Simulation summary

TaNb2Cr2Mo (Cmmm), -2.4% biaxial strain in the (010) plane by HSE06 -> calculated band gap Eg 0.00 eV
monoclinic indium digermanate (C2/m), lattice parameters set to Y2Ge2O7 values by r²SCAN -> avg. NN distance rNN 1.850 Å, ⟨dNN⟩ (In site, 6-fold coordination) 2.251 Å
hexagonal vanadium(IV) sulfide (P63mc) by rVV10 -> V/N 17.9 Å³/atom
cubic platinum monogermanide (P213) by HSE06 -> V/N 16.2 Å³/atom; vs experiment: PtGe (Pnma): volume 16.08 Å³/atom (diffraction)
trigonal AlB2N3 (P3m1), at a pressure of 4.5 GPa by GGA-PBEsol -> calculated minimum direct band gap 3.999 eV
ScRh3 (Pm-3m) by rVV10 -> V/N 15.5 Å³/atom; vs experiment: volume 14.93 Å³/atom (diffraction)
cubic zirconium monophosphide by r²SCAN -> mass density 5.478 g/cm3, avg. NN distance rNN 2.646 Å, lattice parameter a 5.292 Å, ⟨dNN⟩ (P site, 6-fold coordination) 2.646 Å; vs experiment: density 5.43 g/cm³ (α, X-ray), a = 5.27 Å (NaCl type)
InGaAl2N3P (Pm) by OFR2 -> heat of formation -0.56 eV/atom